With PET-OMat-S (machine-learned potential), we obtain for rock-salt ScN (Fm-3m) (-3% biaxial strain in the (001) plane) a lowest zone-center optical phonon frequency (negative if imaginary) of 180.8 cm-1.
Calculations on a nanosheet of In3GaSe3S (in-plane εxx = εyy = -0.75%) with HSE06@PBE yield an ionization potential (IP) of 6.51 eV.
With CHGNet 0.3.0 (machine-learned potential), we obtain for BaZnO2 (P3121) (+1.5% isotropic strain within the (0001) plane) an elastic strain energy of 2.490 meV atom⁻¹ and a half-trace of the in-plane stress tensor (compression negative) of 1.501 GPa.
With MACE-MPA-0 (machine-learned potential), we obtain for 24R-SiC (R3m) (+3% biaxial strain in the (0001) plane) an elastic strain energy of 32.40 meV atom⁻¹ and a half-trace of the in-plane stress tensor (compression negative) of 15.49 GPa.
With PBE+D3(BJ), we obtain for WMoS2Se2 (P-6m2) an atomic volume of 18.5 Å³ per atom.
With EAM (force field), we obtain for W2PtNi (Pmmm) a lowest zone-center optical phonon frequency (negative if imaginary) of 32.85 cm-1.
With MACE-MPA-0+D3(BJ) (machine-learned potential), we obtain for a nanosheet of Bi2Se2Te a lowest zone-center optical phonon frequency (negative if imaginary) of 41.08 cm-1.
With DFT-PBEsol, we obtain for CdSnNAs (R3m) an E_form of 0.33 eV/atom.
With DFT-r2SCAN, we obtain for a nanosheet of Ge2In2S5 an EA of 5.28 eV.
With SevenNet-l3i5 (machine-learned potential), we obtain for Cd2Ge2S3Te (Pmmm) a lowest zone-center optical phonon frequency (negative if imaginary) of -160.0 cm-1.
With DFT (LDA), we obtain for a nanosheet of NbSe2 (in-plane εxx = εyy = -0.75%) (remark: without LO-TO splitting) a highest optical phonon frequency at Γ of 299 cm-1.
Calculations on HfZr3S8 (Amm2) with DFT-r2SCAN yield a D_calc of 4.743 g/cm³, an average nearest-neighbor distance of 2.532 Å, a lattice parameter a of 4.412 Å, a b lattice parameter of 8.759 Å, a unit-cell edge length c of 12.84 Å and a mean distance between the S site and its first-shell neighbors of 2.830 Å.
Calculations on YSc2In2N5 (Imm2) (+2% biaxial strain in the (001) plane) with DFT (LDA) yield a lowest zone-center optical phonon frequency (negative if imaginary) of 93.90 cm-1.
Calculations on Ag3Cu2NiSn2 (Pm) with DFT-PBE yield an electronic density of states near the Fermi level (within about 0.2 eV) of 0.385 states/eV per atom.
With PET-OMAD-S (machine-learned potential), we obtain for Au4Ag (C2/m) a lowest zone-center optical phonon frequency (negative if imaginary) of 61.22 cm-1.
With PBEsol+SOC, we obtain for a nanosheet of TiGePTe2 (in-plane εxx = εyy = -1%) an electronic density of states near the Fermi level (within about 0.2 eV) of 0.489 states/eV per atom.
Calculations on TiWN (Cm) with WC yield an electronic density of states near the Fermi level (within about 0.2 eV) of 0.374 states/eV per atom.
Calculations on PtPdF8 (C2) (+1% uniaxial strain parallel to [100]) with DFT-PBE yield a longest Pt bond length in the first coordination shell of 2.041 Å and a strain averaged over the two transverse directions of -0.494 %.
Calculations on Tl2Ga2Se3Te (P3m1) with PBE+D3 (remark: doubtful: it includes the strain energy of another functional's geometry) yield an E_form of -0.31 eV/atom.
With DFT-PBE, we obtain for LiCoF4 (P21/c) (+1% uniaxial strain parallel to [010]) a highest spin magnetic moment among all atomic sites of 3.017 μ_B, an elastic strain energy of 0.049 meV atom⁻¹ and a uniaxial stress σ (positive in tension) of 0.479 GPa. In experiments on unstrained LiCoF4 (P21/c), the ordered moment is 3.62 μB (for Co, 2 K, neutron powder diffraction).
Calculations on CoNiCu (Imm2) (sheared by +3.6% between the [010] and [100] axes) with DFT-PBE yield an electronic density of states near the Fermi level (within about 0.2 eV) of 1.149 states/eV per atom, an average vF of 2.374 10⁵ m/s, a spin polarization near EF of -73.46 % and a highest spin magnetic moment among all atomic sites of 1.688 μ_B.
Calculations on PtNiCu2 (R3m) with MACE-MPA-0 (machine-learned potential) yield an E_form of -0.03 eV/atom.
Calculations on BeCd2S2Se (P3m1) with DFT-PBE yield a lowest zone-center optical phonon frequency (negative if imaginary) of 29.89 cm-1.
With PET-OMAD-S (machine-learned potential), we obtain for KCsClI (P4/mmm) an atomic volume of 45.0 Å³ per atom.